Simulation summary

Ta<sub>3</sub>NbSe<sub>16</sub>I<sub>2</sub> (F222), +2% uniaxial strain along [001] by PBE0@PBE (remark: doubtful: the step to a band edge, which was taken from another method's bands, may not hold here) => calculated bandgap 0.96 eV
Nb<sub>2</sub>S<sub>5</sub> (Pmmn) by HSE06 => calculated direct gap E<sub>g</sub>,dir 1.622 eV
Ba4PdO6 (R-3c) by MACE-MPA-0 (machine-learned potential) => ΔH<sub>f</sub> -2.17 eV per atom
Pb<sub>3</sub>ZrTi<sub>2</sub>O<sub>9</sub> (Pmm2) by r²SCAN => mean atomic volume 13.6 Å^3/atom
GePbCSn (P3m1) by r²SCAN (remark: doubtful: it includes the strain energy of another functional's geometry) => ΔH<sub>f</sub> 0.79 eV per atom
Ba2Cr2O5 (Pbam) by PBE+U => largest atomic spin magnetic moment 2.890 Bohr magnetons
In<sub>2</sub>GaSb<sub>3</sub> (Imm2) by PBEsol => distance from Ga to its farthest first-shell neighbor 2.688 Å
NbMo (P2/m) by PBEsol => calculated bandgap 0.00 eV
cadmium fluoride, 2D form, +3.2% uniaxial strain along a shortest lattice vector, other dimensions held by PBE => E(ε) − E(0) 4.060 meV atom⁻¹, 2D uniaxial stress σ (positive in tension) 1.280 N/m
Hf<sub>5</sub>TaC<sub>4</sub> (P3m1) by PET-OMat-S (machine-learned potential) => ΔH<sub>f</sub> -0.71 eV per atom
Mg<sub>2</sub>Cd<sub>3</sub>STe<sub>4</sub> (Cm), -0.8% uniaxial strain along [010] by PBE => distance from Cd to its farthest first-shell neighbor 2.868 Å, mean strain normal to the load axis 0.272 %
CoAu<sub>2</sub>Cu (C2/m) by revPBE => density of states within about 0.2 eV of the Fermi energy 0.920 states/eV per atom, ⟨v<sub>F</sub>⟩ 2.870 10⁵ m/s, near-E<sub>F</sub> spin polarization -69.53 %, largest atomic spin magnetic moment 1.719 Bohr magnetons
AuSbO2 (P3m1) by HSE06@PBE => calculated direct gap E<sub>g</sub>,dir 2.321 eV
CrNbS<sub>2</sub>O<sub>10</sub> (P4) by AM05 => largest atomic spin magnetic moment 2.417 Bohr magnetons
Pt<sub>2</sub>GeSi (Pmn2<sub>1</sub>), +2.4% shear strain between [001] and [100] by optB88-vdW => calculated bandgap 0.00 eV
Fe2CoNi (Pmm2) by PBEsol => magnetization M 1.90 μB/atom
Gd<sub>2</sub>GaAlO<sub>6</sub> (R3) by MACE-MPA-0 (machine-learned potential) => elastic modulus C<sub>44</sub> 60.55 GPa, ν<sub>H</sub> 0.337, aggregate compressional wave velocity V<sub>P</sub> 5.830 km s⁻¹, polycrystalline transverse sound velocity 2.892 km s⁻¹, Debye temperature (elastic) 420.3 K
rock-salt lithium chloride, +1% biaxial strain in the (001) plane by r2SCAN+D3(BJ) => E(ε) − E(0) 0.677 meV atom⁻¹, average in-plane stress (tensile positive) 0.754 GPa
Sc<sub>4</sub>InN<sub>5</sub> (R-3m), -0.75% biaxial strain in the (10-10) plane by PBE => unit-cell edge length a 3.234 Å, unit cell dimension c 38.98 Å, theoretical density 5.175 g/cm^3, average distance from each atom to its closest neighbor 2.255 Å, smallest first-neighbour distance of nitrogen 2.234 Å, distance from N to its farthest first-shell neighbor 2.331 Å
CuCdGaO<sub>3</sub> (P3m1), at 4 GPa by PET-MAD-S 1.6 (machine-learned potential) => mean atomic volume 10.7 Å^3/atom
BaCaMg<sub>4</sub>P<sub>4</sub> (P2/m) by HSE06@PBE => calculated bandgap 1.97 eV
matlockite PbFCl, -1.5% biaxial strain in the (001) plane by HSE06@PBE => calculated bandgap 4.42 eV [lab value: unstrained PbFCl (P4/nmm): band gap 5.2 eV (single crystal, reflection spectroscopy)]
NiAs-type chromium arsenide (P6<sub>3</sub>/mmc) by LDA => density of states within about 0.2 eV of the Fermi energy 0.658 states/eV per atom, near-E<sub>F</sub> spin polarization 19.45 %, largest atomic spin magnetic moment 2.273 Bohr magnetons [lab value: CrAs (orthorhombic MnP-type, Pnma): ordered moment 1.7 μB (powder, for Cr, neutron diffraction)]
PdH (Fm-3m), +0.8% biaxial strain in the (001) plane by MACE-MPA-0 (machine-learned potential) => mean atomic volume 9.0 Å^3/atom [lab value: unstrained PdH (Fm-3m): volume 8.12 Å³/atom (diffraction)]
β-Sn3N4 (P63/m) by PBE+D3(BJ) (remark: without LO-TO splitting) => highest Γ-point phonon frequency 752 cm^-1
NbMn2Al (Fm-3m), no spin by PBE => unit-cell edge length a 5.972 Å, theoretical density 7.164 g/cm^3, average distance from each atom to its closest neighbor 2.586 Å
In<sub>2</sub>AlP<sub>2</sub>As (Cm), -1% uniaxial strain along [010] by PBEsol (remark: without LO-TO splitting) => highest Γ-point phonon frequency 415 cm^-1
Ni<sub>5</sub>FeSn<sub>2</sub> (Amm2), at 15 GPa by PBEsol => unit-cell edge length a 4.122 Å, lattice parameter b 5.146 Å, unit cell dimension c 8.868 Å, theoretical density 10.36 g/cm^3, average distance from each atom to its closest neighbor 2.461 Å, ⟨d⟩ from the Ni site to its 12 NNs 2.547 Å
silicon (Pm-3m) by r²SCAN => density of states within about 0.2 eV of the Fermi energy 0.396 states/eV per atom, ⟨v<sub>F</sub>⟩ 13.86 10⁵ m/s
PbSi<sub>2</sub>CGe<sub>2</sub> (Imm2) by MACE-MPA-0 (machine-learned potential) (remark: without LO-TO splitting) => highest Γ-point phonon frequency 675 cm^-1
HfZrSn<sub>2</sub>S<sub>8</sub> (C2/m), -0.5% uniaxial strain along [010] by PBE => directional harmonic mean hole mass ⟨1/m<sub>h</sub>*⟩⁻¹ 0.724 mₑ, E(ε) − E(0) 0.139 meV atom⁻¹, applied uniaxial stress (σ > 0 for tension) -0.315 GPa
Ca<sub>2</sub>Mg<sub>4</sub>SbBi<sub>3</sub> (P3m1) by PET-OMAD-S (machine-learned potential) (remark: without LO-TO splitting) => highest Γ-point phonon frequency 237 cm^-1